[PBEsol] monoclinic SrAu2GeS2Se2 (#5): calculated minimum direct band gap = 0.690 eV
[r2SCAN+rVV10] K2TaNbO6 (Imm2), -2% biaxial strain in the (010) plane (remark: doubtful: the cell's symmetry or starting geometry may have kept it from a lower structure): calculated minimum direct band gap = 2.243 eV
[r2SCAN] chalcopyrite CuInS2 (I-42d), -3% biaxial strain in the (100) plane, other dimensions held: calculated minimum direct band gap = 0.527 eV; vs expt.: unstrained CuInS2 (chalcopyrite, I-42d): band gap = 1.5 eV
[DD-RSH-CAM] cubic N2H8AtCl (#216): calculated minimum direct band gap = 6.053 eV
[HSE06] tetragonal zircon bismuth vanadium tetraoxide: calculated minimum direct band gap = 3.747 eV
[r2SCAN] FrAuSe (Cmcm), on the lattice of FrAuS: calculated minimum direct band gap = 1.720 eV
[WC] tetragonal CuAgZnGeS4 (#82): calculated minimum direct band gap = 0.317 eV
[r2SCAN+SOC] Cu3VS2Te2 (Cmm2): calculated minimum direct band gap = 1.097 eV
[HSE06] tetragonal BaMgTiSe4 (#125): calculated minimum direct band gap = 3.089 eV
[r2SCAN] cubic LiScNiSi (#216): calculated minimum direct band gap = 1.175 eV
[HISS] monoclinic ordered Cu2CdSi0.5Ge0.5S4 (#6): calculated minimum direct band gap = 2.648 eV
[B3PW91] tetragonal K2TeBr6 (potassium hexabromotellurate(IV)) (#87): calculated minimum direct band gap = 3.568 eV
[r2SCAN] RbKMg2Sb2 (P4mm): calculated minimum direct band gap = 1.637 eV
[HSE06] triclinic AgZn3InS5 (#1): calculated minimum direct band gap = 2.453 eV
[HSE06+D3] trigonal Sb2Te3 (diantimony tritelluride) (#164): calculated minimum direct band gap = 0.629 eV
[r2SCANh] trigonal Cd2OS (#156), P = 1 GPa: calculated minimum direct band gap = 0.492 eV
[HSE12+SOC] trigonal Ga5AlP4As2 (#156): calculated minimum direct band gap = 1.881 eV
[HSE06+D3] trigonal Se (P3121): calculated minimum direct band gap = 2.384 eV; vs expt.: smallest direct gap = 1.95 eV (at an unstated temperature)
[PBE0] tetragonal PbSiO4 (#82): calculated minimum direct band gap = 4.810 eV
[PBEsol] cubic MgTe (magnesium telluride) (#216), +1.6% [001] uniaxial strain: calculated minimum direct band gap = 2.315 eV; vs expt.: unstrained MgTe (F-43m): band gap = 3.5 eV (quoted in the Experimental column of Table 1)
[HSE06] In2GeTe (I-42d): calculated minimum direct band gap = 0.416 eV
[HSE06] monoclinic NaYAs2O7 (#5), +2% [100] uniaxial strain: calculated minimum direct band gap = 5.847 eV
[r2SCAN+D3(BJ)] rhombohedral Cu2TeI6 (#148): calculated minimum direct band gap = 1.237 eV
[evGW0@PBEsol] trigonal BaVPO6 (#149): calculated minimum direct band gap = 3.936 eV